1. trigonal potassium chromium disulfide(10-10) surface (P-3m1), slab thickness = 9.3 Å: SCAN+rVV10 max. atomic spin moment m_s 3.028 μB
2. TaTi2O6 (P42/mnm): HSEsol max. atomic spin moment m_s 0.376 μB
3. wolframite-type GaTaO4 (P2/c), Se substituting for Ga, 1 in 4: LDA (remark: doubtful: differences from other cells or methods may come from unequal k-meshes, smearings or other settings) max. atomic spin moment m_s 0.317 μB
4. trigonal SrFe2O6 (P-31m): HSE06 (remark: not the ground state) max. atomic spin moment m_s 2.535 μB
5. monoclinic Mg2VO3 (C2/m), neutral vanadium-on-Mg antisite, 48-atom host supercell: r2SCAN max. atomic spin moment m_s 2.480 μB
6. trigonal Mn2NiO8 (P-3), 2D sheet, thickness of 2 layers: r2SCAN max. atomic spin moment m_s 1.495 μB
7. tetragonal La3Cr2N6(101) surface (I4/mmm), slab thickness = 11.2 Å: PBEsol (remark: doubtful) max. atomic spin moment m_s 0.922 μB
8. monoclinic Na3SbCo2O6(010) surface (C2/m), slab thickness = 13.6 Å: HSE06 max. atomic spin moment m_s 2.696 μB
9. orthorhombic AgCoCl3 (Cmc21): HSE06+D3 (remark: not the ground state) max. atomic spin moment m_s 2.661 μB
10. NiPtO3 (R-3), (11-20) surface, 5.1 Å film: HISS (remark: not the ground state) max. atomic spin moment m_s 1.739 μB
11. monoclinic Tl2ReCl2Br4(110) surface (C2/m), slab thickness = 5.7 Å: HSE06 (remark: not the ground state) max. atomic spin moment m_s 2.107 μB
12. cubic K2NaCrF6(110) surface (Fm-3m), slab thickness = 5.8 Å: PBEsol max. atomic spin moment m_s 2.446 μB
13. trigonal InSnVBr6 (P312): HLE17 max. atomic spin moment m_s 2.554 μB
14. CuSiF6 (P-1): PBEsol max. atomic spin moment m_s 0.753 μB
15. Heusler DyAg2In: PBEsol max. atomic spin moment m_s 4.703 μB
16. orthorhombic Cs2IrOCl5(001) surface (Cmcm), slab thickness = 17.3 Å: HISS max. atomic spin moment m_s 0.899 μB
17. tetragonal Na2MnSnSe4 (I-4): r2SCAN max. atomic spin moment m_s 4.404 μB
18. H2FePO5 (C2/c): PBEsol (remark: not the ground state) max. atomic spin moment m_s 3.904 μB
19. trigonal NaMgCuF6 (P312): r2SCAN+rVV10 max. atomic spin moment m_s 1.230 μB
20. tetragonal SrCaCu2Cl8 (I422): r2SCAN max. atomic spin moment m_s 0.551 μB, median energy of optical transitions 8.661 eV
21. triclinic MgFe2P2O8 (P1): r2SCAN max. atomic spin moment m_s 3.647 μB
22. Ba4PI5 (P-1), Se substituting for I (site 3 of 3), 1 in 15: revPBE0 (remark: doubtful: differences from other cells or methods may come from unequal k-meshes, smearings or other settings) max. atomic spin moment m_s 0.326 μB
23. monoclinic NaMnGe2O6 (C2/c): PBEsol max. atomic spin moment m_s 3.314 μB; vs lab value: ordered moment 1.92 μB (for Mn, 3 K, neutron powder diffraction)
24. CaCr2Se4 (P2/m), Ti substituting for Cr (site 2 of 2), 1 in 8: r2SCAN max. atomic spin moment m_s 3.089 μB
25. RbMnSe2 (I-4m2): HISS max. atomic spin moment m_s 4.317 μB
26. tetragonal chromium(II) bromide(001) surface (P42/mnm), slab thickness = 3.7 Å: r2SCAN max. atomic spin moment m_s 3.570 μB
27. monoclinic Cr2Ag2SbS6 (C2/m): LDA max. atomic spin moment m_s 2.587 μB
28. monoclinic RbCrI3(100) surface (C2/m), slab thickness = 13.6 Å: r2SCAN max. atomic spin moment m_s 3.863 μB
29. trigonal BaV2CoO8(10-10) surface (P-3), slab thickness = 4.5 Å: r2SCAN max. atomic spin moment m_s 0.911 μB
30. orthorhombic GdLuO3 (Pnma): HISS max. atomic spin moment m_s 6.922 μB
31. BaMnFeAs2 (I-4m2), neutral Fe vacancy, 25-atom cell: r2SCAN max. atomic spin moment m_s 3.893 μB
32. monoclinic NdY3S6(010) surface (P21/m), slab thickness = 3.9 Å: PBEsol max. atomic spin moment m_s 3.038 μB